Computed values

HISS+SOC predicts that the (11-20) surface of CdZn4S2Te3 in R3m (6.2 Å film) has a theoretical lowest direct bandgap of 2.875 eV.

r2SCAN+D3(BJ) gives Cs5H4Br(100) surface in C2/m, No. 12 (13.2 Å thick film) a surface energy γ of 0.22 J m-2.

optB86b-vdW predicts that Ca2Pd2CuGe3 in Pm, No. 6 has a DOS within ~0.4 eV of E_F of 0.550 states/eV per atom.

rev-vdW-DF2 predicts that Nb5GaSn2(001) surface in C2/c, No. 15 (11.5 Å thick film) has a theoretical band gap of 0.00 eV. In experiments on bulk Nb5GaSn2 (I4/mcm), the band gap is 0 eV (a metal, no gap).

HSE06+D3(BJ) predicts that an iodine dopant on a sulfur site (site 2 of 3) in ordered Sb2S1.5Se0.5Te in R3m, No. 160 (with 8.33% iodine) has a theoretical widest band gap in the vicinity of the Fermi level of 0.642 eV and a theoretical occupied-unoccupied gap of 0.000 eV.

r²SCAN predicts that CaSc2Pt3 in P4/mmm, No. 123 has a theoretical band gap of 0.00 eV.

r²SCAN predicts that AuCuIn4 in P4/mmm, No. 123 has a V/N of 22.2 Å³/atom.

HSE06 gives a gold dopant on a thallium site in Cs2NaTlF6 in Fm-3m, No. 225 (substitution level 1/4) (remark: doubtful: it includes the strain energy of another functional's geometry) a substitution energy E_sub of 3.95 eV.

r²SCAN gives BaSr3Au4Sn4 in C2/m a DOS within ~0.4 eV of E_F of 0.522 states/eV per atom.

LDA predicts that Zn2HgSe3 in P1, No. 1 (remark: doubtful: it includes the strain energy of another functional's geometry) has a formation energy referenced to the P3221 phases of HgSe and ZnSe of 14.15 meV atom⁻¹.

HSE06 gives a silver dopant on a gold site in BaAuZn2Ge in I4mm, No. 107 (substitution level 1/5) a substitution energy E_sub of 0.80 eV.

HSE06 predicts that a silicon dopant on an arsenic site (next to 1 Al and 3 Ga) in Ga3Al3P2As4 in Pmm2, No. 25 (with 6.25% silicon) (remark: doubtful: the cell isn't fully relaxed) has a theoretical widest band gap in the vicinity of the Fermi level of 1.642 eV and a theoretical occupied-unoccupied gap of 0.000 eV.